Simulation summary

| formula | space group | system | functional | remark | result | measured |
|---|---|---|---|---|---|---|
| ordered Ge0.25Si0.75O2 | #5 | -0.8% uniaxial strain along [100] | PBEsol | - | mean atomic volume 14.4 Å^3/atom | - |
| SrFeF4 | #36 | - | r2SCAN | - | largest atomic spin magnetic moment 3.680 Bohr magnetons | - |
| MnZnCo4O8 | #216 | - | PBE+U | - | E_f -1.55 eV per atom | - |
| Cd3HgZnSe5 | Cm | - | MACE-MPA-0 (machine-learned potential) | - | mean atomic volume 29.0 Å^3/atom | - |
| Si2CN4 | #41 | +2% biaxial strain in the (001) plane | GFN1-xTB (tight binding) | - | calculated band-gap energy 3.69 eV | - |
| PdCo5 | #187 | +1.2% biaxial strain in the (11-20) plane | MEAM (force field) | - | elastic strain energy 3.791 meV/atom; mean in-plane normal stress in the tension-positive convention 4.233 GPa | - |
| ordered Mg0.5Zn0.5O | #160 | - | LDA | - | calculated band-gap energy 1.75 eV | Mg0.5Zn0.5O (alloy, P63mc): band gap 4.5 eV (film) |
| NaSbO3 | #127 | at 8 GPa | LDA | - | mean atomic volume 10.8 Å^3/atom | NaSbO3 (R-3) at ambient pressure: volume 12.92 Å³/atom (diffraction) |
| InAlPSb | #156 | - | rev-vdW-DF2 | - | average DOS within approximately ±0.2 eV of the Fermi level 0.103 states/eV per atom | - |
| CoNiAl2 | #123 | - | r2SCAN+rVV10 | - | average DOS within approximately ±0.2 eV of the Fermi level 0.534 states/eV per atom; avg. Fermi velocity v_F 3.946 10⁵ m/s | - |
| In2GaP3 | #119 | - | PET-OMAD-S (machine-learned potential) | - | lowest optical phonon frequency at Γ (imaginary shown as negative) 63.00 cm^-1 | - |
| L11 CuNi | R-3m | - | PBEsol | doubtful | average DOS within approximately ±0.2 eV of the Fermi level 0.835 states/eV per atom; spin polarization near E_F -14.21 % | - |
| NaBBr4 | #63 | - | PET-MAD-S 1.6 (machine-learned potential) | - | E_f -1.09 eV per atom | - |
| GaAlPAs | #156 | +1% biaxial strain in the (0001) plane | GFN1-xTB (tight binding) | - | elastic strain energy 1.940 meV/atom; mean in-plane normal stress in the tension-positive convention 1.366 GPa | - |
| Ge | #194 | - | PBEsol | - | lowest optical phonon frequency at Γ (imaginary shown as negative) -39.55 cm^-1 | - |
| cubic double perovskite Ba2YBiO6 | - | - | HSE06@PBE | - | calculated band-gap energy 3.56 eV | - |
| α-PbO | P4/nmm | -1% biaxial strain in the (001) plane | PBE+D3(BJ) | - | a-axis length 3.991 Å; c 5.047 Å; density 9.223 g/cc; average nearest-neighbor distance 2.329 Å; shortest Pb nearest-neighbour distance 2.329 Å; longest Pb bond length in the first coordination shell 2.329 Å | unstrained PbO (tetragonal, P4/nmm): a = 3.976, c = 5.025 Å; unstrained PbO (α, P4/nmm): density 9.13 g/cm³ |
| Cd3AsSb | #221 | - | PBEsol | - | mean atomic volume 27.1 Å^3/atom | - |
| In4GaAlSb6 | #8 | - | PBEsol | - | mean atomic volume 32.7 Å^3/atom | - |
| SrMg | #221 | - | r2SCAN | - | mean atomic volume 36.9 Å^3/atom | - |
| ZrTi2N3 | #164 | -1.5% uniaxial strain along [0001] | rev-vdW-DF2 | - | mean atomic volume 10.3 Å^3/atom | - |
| MoSiC2 | #160 | - | PET-OMAD-S (machine-learned potential) | - | mean atomic volume 11.4 Å^3/atom | - |
| SnPbSi2O8 | #47 | on the lattice of SnGeSi2O8 | LDA | - | m_e* 0.36 mₑ | - |
| Al4Sb3P | Amm2 | Imm2 order | PBEsol | - | density 3.891 g/cc; average nearest-neighbor distance 2.528 Å; a-axis length 4.232 Å; b-axis lattice constant 8.481 Å; c 11.99 Å | - |
| Zr4RuPt3Si4 | #6 | - | SevenNet-0 (machine-learned potential) | - | lowest optical phonon frequency at Γ (imaginary shown as negative) 69.43 cm^-1 | - |
| W2MoReS8 | #187 | -1% biaxial strain in the (0001) plane | PBE+D3(BJ) | - | ε_zz (z normal to the (0001) plane) 0.573 % | - |
| CsSnF3 | Pm-3m | - | PBEsol | - | polycrystalline shear modulus in the Voigt-Reuss-Hill approximation 17.84 GPa; Young's modulus E in the Hill approximation 47.63 GPa; C11 90.90 GPa; C12 26.54 GPa; C44 11.76 GPa; isotropic Poisson ratio (VRH) 0.335 | - |
| CuAu-ordered GaP0.5As0.5 | - | +1.6% biaxial strain in the (001) plane | HSE06@PBE | - | calculated band-gap energy 1.33 eV | unstrained GaP0.5As0.5 (alloy, F-43m): band gap 2.0 eV (300 K) |
| TaAg | #65 | - | PBE | - | E_f 0.35 eV per atom | - |
| Sc2Te3 | R-3m | - | PBE+D3(BJ) | - | polycrystalline shear modulus in the Voigt-Reuss-Hill approximation 22.50 GPa; Young's modulus E in the Hill approximation 55.40 GPa; C11 77.28 GPa; C12 18.67 GPa; C13 16.57 GPa | - |
| 1T-NbTe2 | #164 | +3% biaxial strain in the (0001) plane | PBE+D3(BJ) | - | lowest optical phonon frequency at Γ (imaginary shown as negative) 111.4 cm^-1 | - |
| PbCd2Se3 | #44 | - | PBEsol | doubtful | direction-averaged hole mass m_h (harmonic mean) 0.534 mₑ | - |